First-principles data

Ge1 Ni3 Pd1 Si3 (Pm, No. 6), (100) in-plane biaxial strain of -1%
functional: PET-OMAD-S (machine-learned potential)
volume: 12.7 Å³/atom

B1 In4 P5 (Cm, No. 8), (001) in-plane biaxial strain of +1%
functional: PET-OMAD-S (machine-learned potential)
volume: 22.3 Å³/atom

Cd1 Pb1 S1 Se1 (Pmm2, No. 25)
functional: r2SCAN
volume: 32.1 Å³/atom

CrHfCN (P4/mmm)
functional: PBEsol
volume: 10.4 Å³/atom

zirconium mononitride (P-6m2, No. 187)
functional: PET-OMAD-S (machine-learned potential)
volume: 12.0 Å³/atom
measured: ZrN (Fm-3m): volume = 11.99 Å³/atom (diffraction)

ordered Zr0.25Ti1.75N (Cm, No. 8), (001) in-plane biaxial strain of -2%
functional: PET-OMat-S (machine-learned potential)
volume: 12.7 Å³/atom

Co1 Cu1 (C2/m, No. 12), -1.6% strain applied along the [100] axis
functional: PBE
volume: 11.4 Å³/atom

zirconium oxide (Pbcn, No. 60)
functional: MACE-MPA-0 (machine-learned potential)
volume: 13.3 Å³/atom
measured: ZrO2 (P21/c): volume = 11.72 Å³/atom (diffraction)

N4 Ta1 Ti1 W2 (P3m1, No. 156), at 1.5 GPa
functional: PET-OMAD-S (machine-learned potential)
volume: 11.9 Å³/atom

Cr1 Mn2 O8 V2 (Cmce, No. 64)
functional: PBE+U
volume: 12.4 Å³/atom

Ge1 O8 Si2 Sn1 (P3, No. 143)
functional: rigid-ion Morse (force field)
volume: 19.9 Å³/atom

As4SeO (Pc), at 1 GPa
functional: r²SCAN+D3(BJ)
volume: 19.7 Å³/atom

K2Sr8Si3S5 (Fmm2), at 1.5 GPa
functional: PBE
volume: 28.8 Å³/atom

Ge2 O6 Sn1 Zr1 (R3m, No. 160)
functional: LDA
volume: 13.6 Å³/atom

N2 Nb1 P1 Ta2 (Pm, No. 6)
functional: MACE-MPA-0 (machine-learned potential)
volume: 13.5 Å³/atom

Sn2CSi (P21/m)
functional: PBEsol
volume: 21.0 Å³/atom